Simulation summary

With DFT (PBE), we obtain for Mg6AlB3S12 [Pm] a computed band gap E_g of 2.1 eV.
With DFT (PBE), we obtain for neutral V_{O} (site 3 of 4) in ordered Ta0.5Nb0.5PO5 [P4mm] (cell size N_atoms = 28) a max. displacement of host atoms of 0.231 angstrom.
Calculations on ordered Ga0.5Al0.125In0.375P [Pm] with DFT (r2SCAN) (remark: doubtful: it includes the strain energy of another functional's geometry) yield an energy relative to the composition-weighted average of GaAlP2 and GaInP2 in their Pm forms of 2.213 meV per atom.
Calculations on the (10-10) surface of wurtzite CdTe [P63mc] (16.2 Å film) with HSE06@PBE yield an IP of 5.7 eV. When CdTe (F-43m) is measured, the ionisation energy is 5.7 eV.
Calculations on a two-dimensional structure of ordered In0.5Ga0.5S [R3m] (number of layers: 2) with HSE06@PBE (remark: doubtful) yield an IP of 6.2 eV.
With DFT (PBEsol), we obtain for a two-dimensional structure of Ga6TeSe2S3 (remark: doubtful: the cell and its end members may not have kept one structure) a mixing energy relative to isostructural Ga2TeS and Ga2SeS sheets of -2.749 meV per atom.
Calculations on cubic LaAlO3 with DFT (r2SCAN) yield an average volume per atom of 11 A^3/atom. Measurements on LaAlO3 (Pm-3m) find a volume of 11.11 Å³/atom (diffraction).
Calculations on the (100) face of MnFe5 [P2/m] (4.8 Å thick film) with DFT (PBEsol) yield a density of states N(E) averaged over approximately E_F ± 0.2 eV of 1.039 states/eV per atom, a spin polarization near the Fermi level of -10.72 % and a maximum site-projected spin moment of 2.633 μB.